{"compound": "LaAuSn", "space_group": "P63mc", "system": "-2% biaxial strain in the (0001) plane", "method": "r²SCAN", "unit-cell edge length a [Å]": 4.665, "unit-cell edge length c [Å]": 8.348, "density ρ [g/cm3]": 9.594, "average nearest-neighbour interatomic distance [Å]": 2.901, "minimum distance from Sn to its nearest neighbors [Å]": 2.736, "maximum distance from Sn to its first-shell neighbors [Å]": 2.736, "lab value": "unstrained LaAuSn (LiGaGe-type hexagonal, P63mc): a = 4.738, c = 7.863 Å (single crystal, 296 K, single-crystal XRD)"}
{"compound": "TaWV2S8 (tantalum tungsten vanadium sulfide)", "space_group": "Pmm2, no. 25", "system": "+2.4% biaxial strain in the (010) plane", "method": "r2SCAN+D3(BJ)", "unit-cell edge length a [Å]": 3.293, "lattice parameter b [Å]": 12.05, "unit-cell edge length c [Å]": 5.709, "density ρ [g/cm3]": 5.299, "average nearest-neighbour interatomic distance [Å]": 2.407, "minimum distance from V to its nearest neighbors [Å]": 2.381}
{"compound": "PbGe2SeTe2", "space_group": "P3m1", "method": "r2SCAN+rVV10", "unit-cell edge length a [Å]": 4.218, "unit-cell edge length c [Å]": 10.88, "density ρ [g/cm3]": 6.801, "average nearest-neighbour interatomic distance [Å]": 2.861}
{"compound": "BaSr2Te3 (barium strontium telluride)", "space_group": "P-3m1, no. 164", "method": "r²SCAN", "unit-cell edge length a [Å]": 4.824, "unit-cell edge length c [Å]": 11.83, "density ρ [g/cm3]": 4.841, "average nearest-neighbour interatomic distance [Å]": 3.393}
{"compound": "1T-tantalum diselenide", "method": "r2SCAN+D3(BJ)", "unit-cell edge length a [Å]": 3.482, "unit-cell edge length c [Å]": 6.279, "density ρ [g/cm3]": 8.538, "average nearest-neighbour interatomic distance [Å]": 2.590, "lab value": "a = 3.48 Å (CdI2 type), density 8.569 g/cm³ (1T)"}
{"compound": "MgBe2SeS2", "space_group": "Cc, no. 9", "method": "HSE", "unit-cell edge length a [Å]": 6.319, "lattice parameter b [Å]": 11.21, "unit-cell edge length c [Å]": 6.340, "density ρ [g/cm3]": 2.890, "average nearest-neighbour interatomic distance [Å]": 2.174, "∠(a, c) of the conventional cell [deg]": 108.4}
{"compound": "In2Sb2S3Se3", "space_group": "R3m, no. 160", "method": "r2SCAN+D3(BJ)", "unit-cell edge length a [Å]": 3.934, "unit-cell edge length c [Å]": 55.56, "density ρ [g/cm3]": 5.393, "average nearest-neighbour interatomic distance [Å]": 2.682, "minimum distance from Sb to its nearest neighbors [Å]": 2.653, "maximum distance from Sb to its first-shell neighbors [Å]": 2.982}
{"compound": "Mg2Al2S2Se3", "space_group": "P-3m1, no. 164", "system": "-4.5% uniaxial strain along [1-100]", "method": "HSE06+D3", "unit-cell edge length a [Å]": 3.692, "unit-cell edge length c [Å]": 15.88, "density ρ [g/cm3]": 3.470, "average nearest-neighbour interatomic distance [Å]": 2.347, "minimum distance from Al to its nearest neighbors [Å]": 2.156, "maximum distance from Al to its first-shell neighbors [Å]": 2.156}
{"compound": "InAlP2 (indium aluminum phosphide)", "space_group": "P3m1, no. 156", "system": "at 1 GPa", "method": "r²SCAN", "unit-cell edge length a [Å]": 3.990, "unit-cell edge length c [Å]": 6.585, "density ρ [g/cm3]": 3.726, "average nearest-neighbour interatomic distance [Å]": 2.405, "minimum distance from P to its nearest neighbors [Å]": 2.355, "maximum distance from P to its first-shell neighbors [Å]": 2.548}
{"compound": "VCrPt4", "space_group": "Pmmm", "system": "-3% uniaxial strain along [010]", "method": "r²SCAN", "remark": "doubtful", "unit-cell edge length a [Å]": 2.791, "lattice parameter b [Å]": 3.657, "unit-cell edge length c [Å]": 8.552, "density ρ [g/cm3]": 16.81, "average nearest-neighbour interatomic distance [Å]": 2.670, "minimum distance from Pt to its nearest neighbors [Å]": 2.665}
{"compound": "VSeBr", "space_group": "P21/m", "system": "at 6 GPa", "method": "HSE06+D3", "unit-cell edge length a [Å]": 5.724, "lattice parameter b [Å]": 3.542, "unit-cell edge length c [Å]": 5.966, "density ρ [g/cm3]": 5.760, "average nearest-neighbour interatomic distance [Å]": 2.445, "minimum distance from Se to its nearest neighbors [Å]": 2.373}
{"compound": "Sn4SSeTe2", "space_group": "R-3m, no. 166", "system": "at 1.5 GPa", "method": "r²SCAN", "unit-cell edge length a [Å]": 4.310, "unit-cell edge length c [Å]": 41.90, "density ρ [g/cm3]": 6.216, "average nearest-neighbour interatomic distance [Å]": 2.999, "minimum distance from S to its nearest neighbors [Å]": 2.916, "maximum distance from S to its first-shell neighbors [Å]": 2.916}
{"compound": "TiCoAl2 intermetallic", "space_group": "Cmmm, no. 65", "method": "r²SCAN", "unit-cell edge length a [Å]": 3.977, "lattice parameter b [Å]": 3.978, "unit-cell edge length c [Å]": 6.877, "density ρ [g/cm3]": 4.907, "average nearest-neighbour interatomic distance [Å]": 2.539, "mean separation ⟨d⟩ between cobalt and its 8 closest neighbors [Å]": 2.449}
{"compound": "Ag3Tl2BiO6", "space_group": "C2/m", "system": "+1.6% biaxial strain in the (100) plane", "method": "HSE", "unit-cell edge length a [Å]": 6.018, "lattice parameter b [Å]": 10.68, "unit-cell edge length c [Å]": 6.775, "density ρ [g/cm3]": 8.404, "average nearest-neighbour interatomic distance [Å]": 2.138, "minimum distance from Tl to its nearest neighbors [Å]": 2.266}
{"compound": "LaYCu2S4 (lanthanum yttrium copper sulfide)", "space_group": "P-3m1, no. 164", "system": "-0.75% biaxial strain in the (11-20) plane", "method": "r²SCAN", "unit-cell edge length a [Å]": 4.238, "unit-cell edge length c [Å]": 13.96, "density ρ [g/cm3]": 3.665, "average nearest-neighbour interatomic distance [Å]": 2.282, "minimum distance from Y to its nearest neighbors [Å]": 2.773, "maximum distance from Y to its first-shell neighbors [Å]": 2.786}
{"compound": "Ga2Al2N3P", "space_group": "Cmm2", "system": "+1.5% biaxial strain in the (001) plane", "method": "r²SCAN", "unit-cell edge length a [Å]": 6.711, "lattice parameter b [Å]": 6.805, "unit-cell edge length c [Å]": 4.608, "density ρ [g/cm3]": 4.204, "average nearest-neighbour interatomic distance [Å]": 2.003, "minimum distance from P to its nearest neighbors [Å]": 2.204}